First-principles data

[hybrid DFT (HSE06)] Ge3S5Se [Cm], +3% biaxial strain in the (001) plane: calculated VBM–CBM gap = 1.0 eV
[DFT (PBEsol)] KAlSe₂ [I4̄2d]: mean atomic volume = 28 A^3/atom
[MACE-MPA-0 (machine-learned potential)] CuAgSO₄ [I4̄]: lowest ω_opt(Γ) (< 0 if imaginary) = -58.61 cm-1
[GW (G₀W₀@PBEsol)] Ba₂Zn₃CdO₆ [C2]: calculated smallest direct gap = 2.345 eV
[SG4] Lu₂S [P4/nmm]: mean atomic volume = 23 A^3/atom
[DFT (r2SCAN)] YNbO4 [C2/m]: lowest ω_opt(Γ) (< 0 if imaginary) = -47.72 cm-1, ε∞ (isotropic average) = 3.978, polarization-averaged long-wavelength refractive index = 1.994
[PET-OMAD-S (machine-learned potential)] Ca₂Rh₂Hg [Immm] (remark: without LO-TO splitting): ω_max(Γ) = 212 cm-1
[hybrid DFT (HSE06)] Sn₂GePb₅ [Cmm2]: heat of formation = 0.2 eV per atom
[DFT (r2SCAN)] Li2CO3 [P63/mcm]: calculated VBM–CBM gap = 4.4 eV; vs lab value: Li2CO3 (C2/c): optical gap 7.5 eV (roughly, between 7.1 and 7.6 eV by the onset's assumed shape, at 295 K, by reflection electron energy loss spectroscopy)
[PET-MAD-S 1.6 (machine-learned potential)] Ti₇Ir [Pm3̄] (remark: without LO-TO splitting): ω_max(Γ) = 314 cm-1
[DFT (PBEsol)] Zr2NbIn [P4/mmm]: lowest ω_opt(Γ) (< 0 if imaginary) = 132.0 cm-1, basal-plane resistivity due to electron-phonon scattering at 300 K = 33.45 μΩ-cm, ρph(300 K) along c = 101.5 μΩ-cm, electron-phonon coupling constant λ = 0.764, electronic MFP λe (T = 300 K) = 2.789 nm
[RS-DDH] chalcopyrite CuBSe₂, +1.5% uniaxial strain along [110]: calculated VBM–CBM gap = 2.2 eV
[PET-OMat-S (machine-learned potential)] Zr2AuZn [Cmmm]: arithmetic mean of the Voigt and Reuss shear moduli = 39.55 GPa, Young's modulus (Voigt–Reuss–Hill average) = 105.9 GPa, Hill-averaged Poisson ratio = 0.339, longitudinal acoustic velocity (polycrystalline average) = 4.117 km s⁻¹, isotropic aggregate VS = 2.032 km s⁻¹, Debye temperature ΘD from the average sound velocity = 253.3 K
[hybrid DFT (HSE06)] AgAlGeSe3S [P1]: heat of formation = -0.6 eV per atom
[DFT (r2SCAN)] Cu₂CdPbS₂Se₂ [Fmm2]: lowest ω_opt(Γ) (< 0 if imaginary) = 53.30 cm-1, κl,avg (300 K) = 4.658 W/m-K, isotopically pure lattice thermal conductivity κ_pure at 300 K, averaged over x, y and z = 4.696 W/m-K
[DFT (r2SCAN)] YMoPb [P4/nmm]: lowest ω_opt(Γ) (< 0 if imaginary) = -56.76 cm-1